First-principles data

compound & symmetry & case & lab value & method & remark & computed bandgap energy [eV] \\
\hline
PdTi2 & - & (101) surface slab, about 12 Å thick, with Bi for the outermost Ti & - & r2SCAN & - & 0.00 \\
hexagonal GaInSeTe & P63mc & - & - & LDA & - & 0.40 \\
(11-20) rhombohedral Se2Y3 surface & R-3c & 13.7 Å film & - & HSE06 & - & 0.00 \\
triclinic AgAlSe3SiTe & P1 & - & - & HSE06 & - & 2.74 \\
(010) monoclinic Ga3InN2Sb2 surface & Cm & 7.6 Å film & - & PBEsol & - & 0.75 \\
(110) tetragonal In2La3Zn surface & P4/mmm & 8.0 Å film & - & HSE06 & - & 0.00 \\
tetragonal GeO7SiY2 & P43 & - & - & HSE06 & - & 6.34 \\
monoclinic AlInLa2Zn2 & Cm & - & - & WC & - & 0.00 \\
(010) monoclinic Mg2O4Zr surface & C2/m & 8.3 Å film & - & HISS+SOC & - & 4.06 \\
(10-11) hexagonal GeSn surface & P63/mmc & 10.9 Å film, hydrogen-capped & - & HSEsol & - & 1.09 \\
V4Rh & C2/m & (001) surface, 7.9 Å film & - & HSE06 & - & 0.00 \\
SiGeN4 & P21/c & - & - & HSE06 & - & 4.69 \\
monoclinic In3NPSb & Cm & - & - & HSEsol & - & 0.00 \\
Ta8Sn & I4/mmm & (110) surface, 6.9 Å film & - & PBEsol & - & 0.00 \\
hexagonal Cu3Mg2Si & P63/mmc & - & - & HSE03 & - & 0.00 \\
monoclinic Se8Sn2Zr3 & C2/m & - & - & HSE06 & - & 1.14 \\
rhombohedral MnO8Pt3 & R-3m & two-dimensional (2D) nanosheet, 2 layers & - & HSEsol & not the ground state & 2.67 \\
tetragonal Al4CuMo & P4/mmm & - & - & r2SCAN+SOC & - & 0.00 \\
(110) half-Heusler AsCdNa surface & - & 9.2 Å film & - & HSE06 & - & 0.82 \\
Ti2RhPtCuAgAl2 & I-4 & - & - & PBEsol & - & 0.00 \\
(100) tetragonal ScSiY surface & I4/mmm & 8.3 Å film & - & PBEsol & - & 0.00 \\
(10-10) hexagonal AsHfMo surface & P-62m & 18.3 Å film & - & SOGGA & - & 0.00 \\
BaF6Ni & - & (11-20) surface slab, about 11 Å thick, with Cl for the outermost F & - & optB88-vdW & - & 0.00 \\
rhombohedral CaCoGa4Ni2 & R-3m & - & - & HSE06 & - & 0.00 \\
HfTeSe4 & P2/m & sheet, 2 layers & - & LAK & - & 1.19 \\
trigonal I6Mg2Mn & P-31m & - & - & HSE06 & - & 3.80 \\
Ta2NbWC3 & R3m & (11-20) surface, 7.7 Å film & - & HSE06 & - & 0.00 \\
tetragonal As4CdGaInSi & I-4 & - & - & PBEsol0 & - & 1.80 \\
cubic PPtRu & F-43m & - & - & HSE06 & - & 0.00 \\
monoclinic Ba2MgO3 & C2/c & - & - & r2SCAN & - & 4.12 \\
(110) tetragonal Sr3YZn4 surface & P4/mmm & 13.2 Å film & - & HISS & - & 0.00 \\
trigonal Nb4O15Sr5 & P-3m1 & - & Nb4O15Sr5 (P-3c1): band gap 4.04 eV (powder, diffuse reflectance onset) & r2SCAN0 & - & 5.20 \\